zinc-blende BN, under uniaxial strain of -1% in the [001] direction by r2SCAN meta-GGA => volume 6 A^3/atom [experimental value: unstrained BN (F-43m): volume 5.91 Å³/atom (diffraction)]
Mn₂InGe [P4/mmm] by DFT (PBEsol) (remark: without LO-TO splitting) => ω_max(Γ) 232 cm⁻¹
ZrRhPtIn [I-4m2] by r2SCAN meta-GGA (remark: doubtful) => ω_p (basal plane) 1.778 eV, in-plane ρλ product 61.65 10⁻¹⁶ Ω m²
AgGaS₂ [Cc] by HSE06 hybrid DFT => calculated min. direct gap 2.275 eV [experimental value: AgGaS2 (chalcopyrite, I-42d): band gap 2.64 eV]
B19 WIr, +1.6% (001) biaxial strain by PET-OMat-S (machine-learned potential) (remark: without LO-TO splitting) => ω_max(Γ) 180 cm⁻¹
HfSiC₂ [P3m1] by OFR2 => m_h* (harmonic average over directions) 0.936 m0
BaSrLaTaO₆ [R3] by HSE06+BSE (remark: doubtful) => binding energy E_bind of the lowest momentum-direct exciton 0.807 eV, lowest optically allowed excitonic transition energy 4.762 eV, n(589 nm) with excitonic effects 2.161
ScAuF₄ [P4/mmm] by r2SCAN meta-GGA => E_form -2.8 eV per atom
Ca₂AuP [R3m] by optB88-vdW => volume 27 A^3/atom
PtNiCuAl₃ [P4mm] by vdW-DF2 => near-Fermi-level density of states (DOS, window half-width ≈ 0.2 eV) 0.322 states/eV per atom
A15 Cr₃Si, -2.4% (001) biaxial strain by r2SCAN meta-GGA => min. optical phonon freq. at Γ (imag. as negative) 227.6 cm⁻¹
CaYPt₂ [P4/mmm], +1.5% strain along [001], no Poisson relaxation by r2SCAN meta-GGA => min. optical phonon freq. at Γ (imag. as negative) 68.93 cm⁻¹